First-principles data

Crystal	Symmetry	System	experiment	Functional	Result
In₂AlP₂Sb	I4̄m2, tetragonal	-	-	DFT-PBEsol	c13 48.95 GPa; c33 81.43 GPa; c44 33.80 GPa; Poisson's ratio (Hill) 0.302; empirically predicted hardness H_V 4.298 GPa; speed of sound (longitudinal, polycrystalline) 4.646 km s⁻¹
ordered Sn₀.₅Si₀.₅O₂	I4₁/amd, tetragonal	-	-	DFT-PBEsol	c13 144.9 GPa; c33 440.9 GPa; c44 85.29 GPa; Poisson's ratio (Hill) 0.309; speed of sound (longitudinal, polycrystalline) 7.744 km s⁻¹; transverse sound velocity v_t of the polycrystalline aggregate 4.069 km s⁻¹
HfZrCSi	P4/mmm, tetragonal	-	-	DFT-r2SCAN	c13 63.08 GPa; c33 332.0 GPa; c44 76.48 GPa; Poisson's ratio (Hill) 0.238; speed of sound (longitudinal, polycrystalline) 6.013 km s⁻¹; transverse sound velocity v_t of the polycrystalline aggregate 3.527 km s⁻¹
Ti₂RuAl	P4/mmm, tetragonal	-	-	DFT-r2SCAN	c13 141.0 GPa; c33 192.6 GPa; c44 83.89 GPa; Poisson's ratio (Hill) 0.334; speed of sound (longitudinal, polycrystalline) 6.304 km s⁻¹; transverse sound velocity v_t of the polycrystalline aggregate 3.144 km s⁻¹
LiYSe₂	R3̄m, rhombohedral	-	-	DFT-PBEsol	c13 23.33 GPa; c33 68.76 GPa; c44 22.06 GPa; Poisson's ratio (Hill) 0.243; speed of sound (longitudinal, polycrystalline) 4.191 km s⁻¹; transverse sound velocity v_t of the polycrystalline aggregate 2.442 km s⁻¹
ordered Ta₀.₅Nb₀.₅Ru	P4/mmm, tetragonal	-	-	DFT-PBEsol	c13 195.7 GPa; c33 350.9 GPa; c44 79.21 GPa; unscreened plasma energy averaged over polarisation directions 5.779 eV; ab-plane unscreened plasma frequency 5.866 eV; c-axis Drude plasma frequency 5.603 eV
TiAlRu₂	P4/mmm, tetragonal	-	-	DFT-PBEsol	c13 149.3 GPa; c33 388.7 GPa; c44 84.75 GPa; Poisson's ratio (Hill) 0.300; speed of sound (longitudinal, polycrystalline) 6.609 km s⁻¹; transverse sound velocity v_t of the polycrystalline aggregate 3.531 km s⁻¹
α-molybdenum diboride	P6/mmm, hexagonal	-	-	DFT-PBEsol	c13 236.4 GPa; c33 427.4 GPa; c44 164.7 GPa; unscreened plasma energy averaged over polarisation directions 8.326 eV; ab-plane unscreened plasma frequency 7.976 eV; c-axis Drude plasma frequency 8.985 eV
ScSe	P63/mmc	-	-	PW91	c13 67.46 GPa; c33 145.5 GPa; c44 70.89 GPa; Poisson's ratio (Hill) 0.252; speed of sound (longitudinal, polycrystalline) 5.456 km s⁻¹; transverse sound velocity v_t of the polycrystalline aggregate 3.144 km s⁻¹
HfNbCN	P3m1, trigonal	-	-	DFT-PBEsol	c13 143.6 GPa; c33 593.6 GPa; c44 125.0 GPa; unscreened plasma energy averaged over polarisation directions 3.412 eV; ab-plane unscreened plasma frequency 2.784 eV; c-axis Drude plasma frequency 4.407 eV
RuCoSi₂	P4/mmm, tetragonal	-	-	DFT-PBE	c13 152.7 GPa; c33 399.4 GPa; c44 65.83 GPa; Poisson's ratio (Hill) 0.350; speed of sound (longitudinal, polycrystalline) 6.640 km s⁻¹; transverse sound velocity v_t of the polycrystalline aggregate 3.186 km s⁻¹
D022 titanium trialuminide	-	1.5 GPa	TiAl3 (tetragonal, I4/mmm) at ambient pressure: C13 = 45.5 GPa (single crystal), C33 = 217.5 GPa (single crystal), C44 = 92 GPa (single crystal); TiAl3 (I4/mmm) at ambient pressure: Poisson's ratio = 0.16 (single crystal)	DFT-PBEsol	c13 52.59 GPa; c33 236.8 GPa; c44 102.0 GPa; Poisson's ratio (Hill) 0.181; speed of sound (longitudinal, polycrystalline) 8.385 km s⁻¹; transverse sound velocity v_t of the polycrystalline aggregate 5.234 km s⁻¹
B2NP	P-4m2	-	-	DFT (LDA)	c13 119.8 GPa; c33 520.9 GPa; c44 258.4 GPa; Poisson's ratio (Hill) 0.142; empirically predicted hardness H_V 33.61 GPa; speed of sound (longitudinal, polycrystalline) 12.80 km s⁻¹
yttrium dicarbide (YC₂)	P6/mmm, hexagonal	-	-	DFT-PBEsol	c13 168.0 GPa; c33 380.8 GPa; c44 193.6 GPa; unscreened plasma energy averaged over polarisation directions 7.755 eV; ab-plane unscreened plasma frequency 8.117 eV; c-axis Drude plasma frequency 6.974 eV
TiWRuAg	P4mm, tetragonal	-	-	DFT-PBEsol	c13 168.2 GPa; c33 171.4 GPa; c44 114.9 GPa; unscreened plasma energy averaged over polarisation directions 3.543 eV; ab-plane unscreened plasma frequency 4.070 eV; c-axis Drude plasma frequency 2.129 eV
NiCuAl₂	P4/mmm, tetragonal	-	-	DFT-PBEsol	c13 133.4 GPa; c33 182.8 GPa; c44 118.0 GPa; unscreened plasma energy averaged over polarisation directions 6.599 eV; ab-plane unscreened plasma frequency 6.858 eV; c-axis Drude plasma frequency 6.048 eV
ordered In₀.₅Ga₀.₅P	P3m1, trigonal	-	-	DFT-PBEsol	c13 36.87 GPa; c33 159.0 GPa; c44 32.53 GPa; Poisson's ratio (Hill) 0.271; empirically predicted hardness H_V 5.945 GPa; speed of sound (longitudinal, polycrystalline) 5.273 km s⁻¹
RhCuAl₂	P4/mmm, tetragonal	-	-	DFT-r2SCAN	c13 142.7 GPa; c33 213.9 GPa; c44 116.6 GPa; Poisson's ratio (Hill) 0.299; speed of sound (longitudinal, polycrystalline) 6.265 km s⁻¹; transverse sound velocity v_t of the polycrystalline aggregate 3.355 km s⁻¹
ε-indium(III) sulfide	-	-	-	DFT-PBEsol	c13 53.74 GPa; c33 111.3 GPa; c44 19.94 GPa; Poisson's ratio (Hill) 0.359; speed of sound (longitudinal, polycrystalline) 4.791 km s⁻¹; transverse sound velocity v_t of the polycrystalline aggregate 2.246 km s⁻¹
ordered MoSb₀.₅P₀.₅	P6̄m2, hexagonal	-	-	DFT-PBEsol	c13 158.6 GPa; c33 375.8 GPa; c44 153.9 GPa; unscreened plasma energy averaged over polarisation directions 4.961 eV; ab-plane unscreened plasma frequency 4.558 eV; c-axis Drude plasma frequency 5.683 eV
ordered Mg₀.₅Zn₀.₅O	R3̄m, rhombohedral	-	-	DFT-PBEsol	c13 99.42 GPa; c33 318.9 GPa; c44 70.73 GPa; Poisson's ratio (Hill) 0.287; speed of sound (longitudinal, polycrystalline) 7.376 km s⁻¹; transverse sound velocity v_t of the polycrystalline aggregate 4.031 km s⁻¹
niobium monocarbide (NbC)	P6̄m2, hexagonal	-	NbC (Fm-3m): Poisson's ratio = 0.22 (298 K)	DFT-PBEsol	c13 145.3 GPa; c33 719.8 GPa; c44 46.28 GPa; Poisson's ratio (Hill) 0.336; speed of sound (longitudinal, polycrystalline) 7.467 km s⁻¹; transverse sound velocity v_t of the polycrystalline aggregate 3.709 km s⁻¹
wurtzite zinc sulphide	-	-2% biaxial strain parallel to (0001)	unstrained ZnS (P63mc): C13 = 50.9 GPa, C33 = 138 GPa (single crystal, ultrasonic), C44 = 28.6 GPa, Poisson's ratio = 0.31 (single crystal)	DFT-PBEsol	c13 54.02 GPa; c33 165.9 GPa; c44 27.42 GPa; strain energy per atom 8.889 meV per atom; half-trace of the in-plane stress tensor (compression negative) -3.326 GPa; Poisson's ratio (Hill) 0.330
RbYS₂	R3̄m, rhombohedral	-	-	DFT-PBEsol	c13 26.33 GPa; c33 83.43 GPa; c44 28.25 GPa; Poisson's ratio (Hill) 0.243; speed of sound (longitudinal, polycrystalline) 4.760 km s⁻¹; transverse sound velocity v_t of the polycrystalline aggregate 2.773 km s⁻¹
rhombohedral perovskite LAO	-	3 GPa	LaAlO3 (R-3c) at ambient pressure: C13 = 93 GPa (Brillouin scattering and ultrasound), C33 = 411 GPa (Brillouin scattering and ultrasound)	DFT-PBEsol	c13 107.4 GPa; c33 429.3 GPa
RhIrAl₂	P4/mmm, tetragonal	-	-	DFT-PBEsol	c13 180.0 GPa; c33 326.7 GPa; c44 129.2 GPa; unscreened plasma energy averaged over polarisation directions 4.531 eV; ab-plane unscreened plasma frequency 4.570 eV; c-axis Drude plasma frequency 4.453 eV
AlBPSb	P3m1, trigonal	-	-	DFT-PBEsol	c13 33.32 GPa; c33 225.1 GPa; c44 41.66 GPa; Poisson's ratio (Hill) 0.234; empirically predicted hardness H_V 8.866 GPa; speed of sound (longitudinal, polycrystalline) 6.419 km s⁻¹
ordered Mg₀.₅Zn₀.₅Se	R3m, rhombohedral	-	-	DFT-PBEsol	c13 35.93 GPa; c33 97.29 GPa; c44 15.92 GPa; Poisson's ratio (Hill) 0.339; speed of sound (longitudinal, polycrystalline) 4.395 km s⁻¹; transverse sound velocity v_t of the polycrystalline aggregate 2.168 km s⁻¹
AlBAs₂	P4̄m2, tetragonal	-	-	DFT-PBEsol	c13 62.22 GPa; c33 188.6 GPa; c44 73.32 GPa; Poisson's ratio (Hill) 0.233; empirically predicted hardness H_V 9.373 GPa; speed of sound (longitudinal, polycrystalline) 6.412 km s⁻¹
HfMoN₂	P6̄m2, hexagonal	-	-	DFT-PBEsol	c13 222.7 GPa; c33 503.8 GPa; c44 115.3 GPa; unscreened plasma energy averaged over polarisation directions 4.071 eV; ab-plane unscreened plasma frequency 4.270 eV; c-axis Drude plasma frequency 3.641 eV
SrMgGe	P6̄m2, hexagonal	-	-	DFT-PBEsol	c13 20.39 GPa; c33 40.02 GPa; c44 20.13 GPa; unscreened plasma energy averaged over polarisation directions 1.984 eV; ab-plane unscreened plasma frequency 1.843 eV; c-axis Drude plasma frequency 2.239 eV
hcp osmium	-	1.5 GPa	Os (P63/mmc) at ambient pressure: C13 = 217.8 GPa (single crystal, 300 K), C33 = 819.9 GPa (single crystal, 300 K), C44 = 270 GPa (single crystal), longitudinal speed of sound = 5750 m/s (polycrystal, 293 K); Os (hcp, P63/mmc) at ambient pressure: transverse speed of sound = 3340 m/s; Os (hexagonal, P63/mmc) at ambient pressure: Poisson's ratio = 0.25 (293 K)	DFT-PBEsol	c13 241.2 GPa; c33 903.9 GPa; c44 279.3 GPa; Poisson's ratio (Hill) 0.234; speed of sound (longitudinal, polycrystalline) 6.008 km s⁻¹; transverse sound velocity v_t of the polycrystalline aggregate 3.542 km s⁻¹